Calculated properties

crystal; symmetry; system; theory; remark; result; measured
PdNiTe2Se2; P2/m; 1 + 1 superlattice; DFT (PBEsol); -; density of states within about 0.4 eV of the Fermi level 0.477 states/eV per atom; -
AlCu2IrMo2Ni2; Pmmm, orthorhombic; 1/1 superlattice; DFT (PBE); -; volume 13 Å³ per atom; -
GeK2Sb2Sn; P3m1, trigonal; 1/1 superlattice; DFT (r2SCAN); -; "density 4.112 g/cm³; mean distance to the nearest neighbour 3.063 Å; lattice constant a 4.293 Å; lattice constant c 12.98 Å; mean distance from Sn to its 3 nearest neighbours 2.873 Å; mean distance from Ge to its 3 nearest neighbours 2.788 Å"; -
HfZrCl8; P-1; 2 + 2 superlattice; vdW-DF-cx; -; energy of formation -2.1 eV per atom; -
MgZnSn2O6; Pm; 1 + 1 superlattice; rigid-ion Morse (force field); doubtful: it relaxed to a cell whose proportions differ from the given one's by over 8%; volume 12 Å³ per atom; -
intermetallic MnCoPtNi; P4mm, tetragonal; -; DFT (PBE); -; net moment 1.6 μB per atom; -
Pb2SeTe; R-3m; -; PET-OMAD-S (machine-learned potential); -; volume 31 Å³ per atom; -
BiSbSnTe4; -; atomically thin sheet, bilayer, parallel stacking, Te over Sb; HSE06@PBE; doubtful; electron affinity 4.1 eV; -
tetragonal Si2W; -; -; DFT (PBE); -; density of states within about 0.4 eV of the Fermi level 0.132 states/eV per atom; -
WSTe; -; sheet, two layers, turned 180°, S over Te; HSE06@PBE; doubtful: the smearing may have much effect on the result; ionization potential 3.4 eV; -
CuPt-ordered AsGa2Sb; -; -; PET-OMat-S (machine-learned potential); -; volume 27 Å³ per atom; -
NbMoS4; P-6m2; -; PBE+D3(BJ); -; energy of formation -1.1 eV per atom; -
MoSTe; R3m; -; r2SCAN+rVV10; -; mean electron mass 0.56 electron masses; -
indium gallium aluminum arsenide (In3GaAl2As6); P-4m2, tetragonal; -; DFT (PBEsol); -; volume 25 Å³ per atom; -
B2 CrFe; -; 1/1 superlattice; revPBE; -; net moment 0.9 μB per atom; Fe0.5Cr0.5 (alloy, Im-3m): saturation moment per atom 0.93 μB (saturation magnetisation at 0 K)
Bi2Te3; -; sheet; RPBE+D3; -; ionization potential 5.3 eV; -
SSeW; -; atomically thin sheet, bilayer, parallel stacking, S over Se; PBE+D3(BJ); -; "lattice constant a 3.217 Å; mean distance to the nearest neighbour 2.454 Å; height between the outermost atoms 10.10 Å; spacing of the two layers' centres 6.837 Å"; -
zirconium tin selenide (ZrSnSe4); C2/m, monoclinic; -; PBE+D3(BJ); -; energy of formation -0.8 eV per atom; -
fcc Sc; -; -; DFT (r2SCAN); -; volume 25 Å³ per atom; volume 23.41 Å³/atom (diffraction)
intermetallic RuCoNi; P3m1, trigonal; -; DFT (PBE); -; "density 10.04 g/cm³; mean distance to the nearest neighbour 2.522 Å; lattice constant a 2.592 Å; lattice constant c 6.213 Å; mean distance from Ru to its 12 nearest neighbours 2.586 Å"; -
magnesium zinc cadmium telluride (MgZnCd2Te4); P-4m2, tetragonal; 1/1 superlattice; DFT (PBE); -; mean electron mass 0.10 electron masses; -
Hf2CN; C2/m; -; r2SCAN+rVV10; -; density of states within about 0.4 eV of the Fermi level 0.214 states/eV per atom; -
vanadium sulfide (VS2); -; atomically thin sheet, bilayer, parallel stacking, S over V; DFT (PBEsol); -; net moment 0.2 μB per atom; -
PdPtGeSi; Pm; 2 + 2 superlattice; DFT (PBE); -; energy of formation -0.5 eV per atom; -